Computed values

* Ag3PTe4 (I-42m): PET-OMat-S (machine-learned potential) C44 17.59 GPa, ν (Hill average) 0.371, longitudinal wave speed c_L in a polycrystal 3.113 km/s, transverse elastic wave velocity in the polycrystal 1.409 km/s, Debye temperature derived from elastic moduli 150.0 K
* ZnO (F-43m): RPBE V/N 12.9 A^3/atom; vs expt.: ZnO (P63mc): volume 11.80 Å³/atom (diffraction)
* hafnium niobium carbide Hf7NbC4 (R3m): SevenNet-l3i5 (machine-learned potential) G_H 53.75 GPa, Young's modulus E in the Hill approximation 142.6 GPa, C11 218.6 GPa, C12 103.7 GPa, C13 93.39 GPa, C33 216.9 GPa
* β-tridymite silica (P6_3/mmc), under biaxial strain of -1.6% in the (10-10) plane: GLLB-SC (remark: doubtful) hole conductivity effective mass (directional harmonic mean) 1.695 m₀
* GdAuIn intermetallic (P-62m), +4.5% shear deformation between [11-20] and [0001]: r2SCAN net magnetization 2.41 μ_B/atom
* gallium aluminum arsenide Ga2AlAs3 (P3m1), in the unit cell of Ga2AlP3: HSE06@PBE calculated electronic band gap 1.78 eV
* wurtzite magnesium oxide (P6_3mc), uniaxially strained by -0.8% along [1-100]: MACE-MPA-0+D3(BJ) (machine-learned potential) V/N 11.8 A^3/atom; vs expt.: unstrained MgO (Fm-3m): volume 9.34 Å³/atom (diffraction)
* ZrSi3C2Ge2 (P3m1): PBEsol average DOS within approximately ±0.2 eV of the Fermi level 0.330 states/eV per atom
* HfGeSi2O8 (I-4m2): MACE-MPA-0 (machine-learned potential) V/N 10.3 A^3/atom
* zircon-type ScPO4 (I41/amd), +1.5% uniaxial strain along [110]: PBEsol lowest optical phonon frequency at Γ (imaginary shown as negative) 121.6 cm-1, one-third of the trace of the high-frequency dielectric tensor 3.833, directionally averaged long-wavelength refractive index 1.958
* tungsten trisulfide (WS3) (P4/ncc): PBEsol V/N 24.0 A^3/atom
* Li2IrIn (F-43m): PET-OMAD-S (machine-learned potential) lowest optical phonon frequency at Γ (imaginary shown as negative) 151.1 cm-1